chalcopyrite CdSnAs2 in I-42d
functional: LDA
volume: 27.2 Å³ per atom

NbMo3Se2Te6 in P3m1
functional: TPSS
remark: doubtful: a missing or small moment may come from starting with too little spin, or none
net magnetic moment: 0.00 μB per atom

Ti2MgO5 in Pmmn
functional: r2SCAN
volume: 12.1 Å³ per atom
experiment: Ti2MgO5 (Cmcm): volume = 11.37 Å³/atom (diffraction)

Li2Al2SSe3 in C2
functional: rVV10+U
mean electron effective mass: 0.28 electron masses

Au2Cs2Se3S in Amm2
functional: PET-OMat-S (machine-learned potential)
volume: 33.4 Å³ per atom

Au7Ge in Fm-3m
functional: HSE06
density of states within about 0.2 eV of the Fermi level: 0.258 states/eV per atom

Pd2Pt4Mg2B in I4/mmm
functional: PET-OMAD-S (machine-learned potential)
formation energy: -0.66 eV per atom

TiRb2Cl2Br4 in C2/m
functional: r2SCAN
static dielectric constant: 9.7

W2PbBaO8 in I-4m2
functional: DSH
calculated band gap: 7.26 eV

Zn2Mg3Se2Te3 in R3m, ε_biax = +3% in the (10-10) plane, all other strains zero
functional: PBEsol
remark: without LO-TO splitting
highest zone-center phonon frequency: 291 cm⁻¹

Be2Cd2MgTe5 in I-4m2
functional: PBEsol
volume: 28.8 Å³ per atom

AlInLi2S2Se2 in P1
functional: HSE06
calculated band gap: 3.52 eV